Task: estimate the DD-RSH-CAM result for InS (Pnnm) (uniaxial strain ∥ [100]: +3%).
Answer: calculated smallest direct gap 2.813 eV
In experiments on unstrained InS (orthorhombic, Pnnm), the smallest direct gap is 2.58 eV (single crystal, 10 K, optical absorption).

Q: What does PBEsol give for Mo<sub>3</sub>TaV<sub>2</sub> (I4/mmm)?
A: The bulk modulus is 242 GPa.

Q: What does r2SCAN give for AgCo<sub>3</sub>NbNi (Cm) (Cm atomic arrangement with 42% mixed pairs) (remark: doubtful)?
A: The volume is 12.8 Å³ per atom.

Q: What does r2SCAN give for Al<sub>4</sub>Ni (I4/m)?
A: The volume is 14.3 Å³ per atom.

Task: estimate the r2SCAN result for CdLi<sub>3</sub>Ni<sub>4</sub>Sc<sub>8</sub> (I4/mmm).
Answer: formation energy -0.26 eV per atom

Task: estimate the HSE06 result for orthorhombic CdCu<sub>2</sub>GeS<sub>4</sub> (+0.5% (010) biaxial strain).
Answer: volume 20.2 Å³ per atom
When unstrained CdCu2GeS4 (Pmn21) is measured, the volume is 19.85 Å³/atom (diffraction).

Task: estimate the PET-OMat-S (machine-learned potential) result for Fe<sub>2</sub>Pt (P-3m1) (at p = 20 GPa).
Answer: volume 11.9 Å³ per atom

Task: estimate the AM05 result for Hf<sub>2</sub>PdSbTi<sub>4</sub> (Pm).
Answer: calculated band gap 0.00 eV

Task: estimate the r2SCAN result for MnPd8 (I4/mmm) (spins ferromagnetic).
Answer: net magnetic moment 0.77 μB per atom

Q: What does SevenNet-l3i5+D3(BJ) (machine-learned potential) give for C<sub>6</sub>H<sub>3</sub>F<sub>3</sub> (C2/c) (at p = 4.5 GPa) (remark: doubtful: it relaxed to a cell whose proportions differ from the given one's by over 8%)?
A: The volume is 8.5 Å³ per atom.
Measurements on C6H3F3 (C2/c) at ambient pressure find a volume of 11.65 Å³/atom (233 K, diffraction).

Q: What does HSE06+BSE give for tetragonal MoO<sub>4</sub>Sr (at p = 12 GPa)?
A: The binding energy of the lowest direct exciton is 1.455 eV, the energy of the lowest bright exciton is 4.108 eV and the refractive index at 589 nm with excitons is 2.045.
Measurements on MoO4Sr (I41/a) at ambient pressure find a refractive index of 1.91 (at 589 nm).

Q: What does TPSS give for cubic O<sub>3</sub>PbZr (Pm-3m)?
A: The median energy of the optical transitions is 5.864 eV.

Task: estimate the PET-MAD-S 1.6+D3(BJ) (machine-learned potential) result for Cl<sub>3</sub>CsK<sub>2</sub> (P-3m1).
Answer: shear modulus (Hill average) 9.69 GPa, Young's modulus (Hill average) 24.71 GPa, elastic constant C11 29.84 GPa, elastic constant C12 9.42 GPa, elastic constant C13 14.94 GPa and elastic constant C33 27.27 GPa

Q: What does PBEsol give for Al<sub>2</sub>AuLiSe<sub>4</sub> (I-42m)?
A: The bulk modulus is 53 GPa.

Task: estimate the optPBE-vdW result for Al<sub>4</sub>Co<sub>5</sub>IrTiW (Pmmm).
Answer: density of states within about 0.4 eV of the Fermi level 0.626 states/eV per atom, spin polarisation near the Fermi level 4.84 % and largest spin moment on one atom 0.801 μB

Task: estimate the r2SCAN result for CaF<sub>4</sub>Sr (P4/mmm) ((001) plane strained biaxially by -3%, remaining dimensions unchanged).
Answer: mean electron effective mass 0.62 electron masses